When the (212) surface of NbMoMnB2 in P4/mbm is calculated with r²SCAN, the work function is 4.2 eV.
When Ni₃Cu₃Te in C2/m, #12 is calculated with r²SCAN, the calculated band gap is 0.0 eV.
We ran r²SCAN on Co₅Rh₄Be₃ in P4/mmm, #123 and found that its largest atomic moment is 2.17 μB, its magnetisation is 0.00 T, its size of the spin polarisation at Fermi level is 0.00 % and its lead of parallel spins over the best other order is -5 meV per magnetic atom.
When CsRbAg₂(NO₃)₂F₂ in P-6m2, #187 is calculated with r²SCAN, the bulk modulus is 34 GPa.
We ran r2SCAN+U on CoZrRuO₆ in P2₁/c, #14 and found that its largest atomic moment is 1.93 μB, its magnetisation is 0.00 T and its lead of parallel spins over the best other order is -68 meV per magnetic atom.
We ran r²SCAN on CaMn₃Cu₂ in P6/mmm, #191 and found that its energy of formation is 0.0 eV per atom.
We ran HSEsol on Fr₂LiInCl₆ in Fm-3m, #225 and found that its volume is 27 Å³ per atom.
We ran r2SCAN+rVV10 on Fe2ScSbS5 in P21/m and found that its largest atomic moment is 3.08 μB, its magnetisation is 0.00 T and its size of the spin polarisation at Fermi level is 0.00 %.
We ran r²SCAN on CrAuAl₂ in P-3m1, #164 (remark: the magnetic order is undecided) and found that its net moment is 0.0 μB per atom.
When SrPtH₃ in I4/mmm, #139 is calculated with a learned potential, on a structure that the potential relaxed and DFT didn't, the volume by a learned potential, on a structure that it relaxed and DFT didn't is 11.45 Å³ per atom, the formation energy by a learned potential, on a structure that it relaxed and DFT didn't is -0.534 eV per atom and the energy above rivals by a learned potential, on a structure that it relaxed and DFT didn't is 57 meV per atom.
We ran r2SCAN+rVV10 on LaCr₃As₃ in P4/nmm, #129 and found that its density is 5.96 g/cm³, its energy above competing phases is 233 meV/atom, its cohesive energy is 4.05 eV/atom and its states at Fermi level is 0.49 per eV per atom.
We ran r²SCAN on WNi₃Cu₂ in Amm2, #38 and found that its net moment is 0.0 μB per atom.
When the (310) facet of VMn₄H₅ in I4/m, #87 is calculated with r²SCAN, the work function is 4.0 eV.
We ran r²SCAN on Li4AgO3 in Pmmm and found that its calculated least direct gap is 1.63 eV.
When Hf₃Fe₂CuSn₃ in P-62m, #189 is calculated with PBEsol, the volume is 17 Å³ per atom.
We ran PBEsol on Ti₃Mo₂Mn₄Al₃C₆ in Cmcm, #63 and found that its density is 6.12 g/cm³, its energy above competing phases is -11 meV/atom and its states at Fermi level is 0.37 per eV per atom.
We ran r²SCAN on Tc₂ZnSi₃ in C2/c, #15 and found that its shear modulus is 133 GPa and its Young's modulus is 331 GPa.
We ran r²SCAN on Na3Li2Fe3Zr4O15 in P-62m and found that its shear modulus is 37 GPa and its Young's modulus is 98 GPa.
We ran PBEsol on the (100) facet of LaCo₉Si₄ in I4/mcm, #140 and found that its surface energy is 2.4 J/m².
When LaMn2Ge2H in I4mm is calculated with r²SCAN, the largest atomic moment is 3.54 μB, the magnetisation is 0.00 T, the size of the spin polarisation at Fermi level is 0.00 % and the lead of parallel spins over the best other order is -187 meV per magnetic atom.
When ZrSnSiO6 in P2/c is calculated with r²SCAN, the density is 5.22 g/cm³, the energy above competing phases is 46 meV/atom and the cohesive energy is 6.27 eV/atom.
When SnSb2Te4 in R-3m is calculated with r2SCAN+rVV10, the bulk modulus is 33 GPa. As measured, it has a bulk modulus of 31.6 GPa (300 K, high-pressure powder XRD).
We ran BEEF-vdW on cubic perovskite rubidium lead trichloride in Pm-3m, #221 (compare: mixture) and found that its formation energy in BEEF-vdW is -1.635 eV per atom, its spread of the formation energy over BEEF-vdW's ensemble is 0.140 eV per atom, its spread of the energy above the mixture of its competing phases is 39 meV per atom and its share of the ensemble in which it lies below the mixture of its competing phases is 15 %.
When Cs₂SbH in I4mm, #107 is calculated with r2SCAN+rVV10, the density is 3.46 g/cm³, the energy above competing phases is 6 meV/atom and the cohesive energy is 2.13 eV/atom.
When CaLaMgTaO₆ in R3, #146 is calculated with r²SCAN, the net moment is 0.0 μB per atom.
When AlZr₃N₅ in Cmcm, #63 is calculated with r²SCAN, the volume is 11 Å³ per atom.
We ran r2SCAN+rVV10 on AlC₃N₅ in P2₁2₁2₁, #19 and found that its density is 2.58 g/cm³, its energy above competing phases is 81 meV/atom and its cohesive energy is 5.96 eV/atom.
When CoNiGe in P6₃/mmc, #194 (double counting: fixed, kelvin: 600) is calculated with r2SCAN+DMFT at 600 K with a fixed double counting, the magnetic ions' share of the states at the poorer edge of the gap by DMFT, taken as 0 if there is no gap or a wide band sets it is 0.00 %.
When Mg3BeFe8O16 in P63mc is calculated with r²SCAN, the bulk modulus is 178 GPa.
We ran r²SCAN on Sr3O2 in Pmmn and found that its net moment is 0.0 μB per atom.
We ran r2SCAN+rVV10 on AgCu₂PO₄ in P1, #1 (remark: the magnetic order is undecided) and found that its size of the spin polarisation at Fermi level is 2 % and its lead of parallel spins over the best other order is -9.1 meV per magnetic atom.
When HgCdSi₂P₄ in I-4, #82 is calculated with r2SCAN+rVV10, the volume is 21 Å³ per atom.